Computed values

Crystal & Symmetry & Case & Theory & Remark & Result & measured \\
\hline
Bi2Te3 & No. 166 & - & PBE+D3(BJ) & - & volume 33.6 Å³/atom & volume = 33.87 Å³/atom (diffraction) \\
Zn2PCl & P-4m2 & on the lattice of Ni2PCl & BLYP & - & density of states within about 0.2 eV of the Fermi level 0.353 states/eV per atom & - \\
Mg3P2 & P-3m1 & +1% biaxial strain in the (0001) plane, other dimensions held & GW (G₀W₀@LDA) & - & calculated band gap 1.93 eV & unstrained Mg3P2 (Ia-3): band gap = 1.6 eV (approximate value) \\
Bi2RuFeO6 & No. 146 & - & DFT (r2SCAN) & - & largest spin moment on one atom 3.925 μB & - \\
Cr2S3 & No. 148 & - & DFT (LDA) & - & volume 14.8 Å³/atom & - \\
ordered Hg0.5Zn0.5Se & No. 160 & +1.6% biaxial strain in the (11-20) plane & DFT (LDA) & - & volume 25.2 Å³/atom & - \\
cubic PbTiO3 & No. 221 & - & revTPSS & - & volume 12.3 Å³/atom & PbTiO3 (P4mm): volume = 12.68 Å³/atom (298 K, diffraction) \\
Sr2ScNbO6 & No. 87 & +1.5% uniaxial strain along [100] & MACE-MPA-0+D3(BJ) (machine-learned potential) & - & volume 13.4 Å³/atom & - \\
ordered CoGe0.4Si0.6 & No. 123 & +1% biaxial strain in the (001) plane & DFT (PBE) & - & calculated band gap 0.00 eV & - \\
Sb2Se3 & - & freestanding sheet & DFT (LDA) & - & ionization energy 5.54 eV & - \\
InGaSb2 & P3m1 & - & DFT (PBE) & - & elastic constant C44 18.71 GPa; Poisson's ratio (Hill average) 0.259; Vickers hardness (empirical estimate) 3.382 GPa; longitudinal speed of sound in a polycrystal 3.616 km/s; transverse speed of sound in a polycrystal 2.061 km/s; elastic Debye temperature 211.1 K & - \\
PtPdNi2Si4 & Pm & -3.6% biaxial strain in the (010) plane & RPBE & - & volume 13.7 Å³/atom & - \\
Sn2Ge2SeTe3 & Cm & +0.75% uniaxial strain along [001] & DFT (r2SCAN) & doubtful & mean electron effective mass 0.19 m_e & - \\
CuCl & - & sheet & GFN1-xTB (tight binding) & - & mean in-plane Young's modulus of the sheet 28.11 N/m & - \\
Mg2HgS2Se & No. 8 & on the lattice of Cd2HgS2Se & MACE-MPA-0 (machine-learned potential) & - & lowest optical phonon at the zone centre (negative if imaginary) 42.13 cm⁻¹ & - \\
In4NSb3 & No. 156 & - & PBE+D3(BJ) & - & volume 30.2 Å³/atom & - \\